crystal; space group; case; functional; result; experiment
rhombohedral BaTiO3; -; -0.8% strain applied along the [0001] axis; CHGNet 0.3.0+D3(BJ) (machine-learned potential); V/N 13 Å³ per atom; unstrained BaTiO3 (R3m): volume = 12.83 Å³/atom (diffraction)
rhombohedral Sc2InAlO6; R3; under 6 GPa pressure; r2SCAN; "a-axis lattice constant 5.195 Å; lattice parameter c 13.81 Å; volumetric mass density 5.056 g/cc; mean NN distance 1.959 Å; shortest center-to-vertex distance in the O coordination polyhedron 1.888 Å; maximum first-shell bond length around oxygen 2.258 Å"; -
hexagonal NdAuAl; P6_3/mmc; -; PBEsol; V/N 22 Å³ per atom; -
tetragonal ordered Hf0.8Ti0.2N; I4/mmm; -; CHGNet 0.3.0 (machine-learned potential); V/N 11 Å³ per atom; -
Mo2V2Se3Te5; -; 2D sheet; PBEsol; N(E) within ~0.2 eV of EF 0.499 states/eV per atom; -
orthorhombic LiPbAlAs2; Pmmm; -; LDA; N(E) within ~0.2 eV of EF 0.463 states/eV per atom; -
cubic NiAu2Sn; F-43m; -; r2SCAN; "N(E) within ~0.2 eV of EF 0.543 states/eV per atom; mean magnitude of the group velocity on the Fermi surface 6.506 10⁵ m/s"; -
monoclinic HfZrSe2Te2; Pm; -0.8% strain applied along the [001] axis; PBE+D3(BJ); "N(E) within ~0.2 eV of EF 0.215 states/eV per atom; E(ε) − E(0) 0.502 meV/atom; σ_uniaxial (tensile > 0) -0.695 GPa"; -
AuZnGa; F-43m; -; r2SCAN; incompressibility 97 GPa; -
tetragonal MoWO5; I4mm; under 9 GPa pressure; HSE06; calculated band gap 0.0 eV; -
Pb2TiSnO6; Pmm2; -; PBE; effective mass of electrons 0.61 m_e; -
hexagonal NaLiBa6N2; P-6m2; +1% (0001) biaxial strain; RPBE; "N(E) within ~0.2 eV of EF 0.674 states/eV per atom; E(ε) − E(0) 0.972 meV/atom; mean in-plane stress (negative in compression) 0.387 GPa"; -
orthorhombic NbMnC; Pnc2; -; PBEsol; magnetization M 0.5 μB per atom; -
CuAu-ordered Ga0.5Al0.5As; -; -; HSE06@PBE; calculated direct gap Eg,dir 1.577 eV; -
Li2PNO2; Cmc21; +1% biaxial strain in the (010) plane; r2SCAN; effective mass of electrons 0.58 m_e; -
sinoite (Si2N2O); -; -2.4% (001) biaxial strain; HSE06; calculated direct gap Eg,dir 6.933 eV; -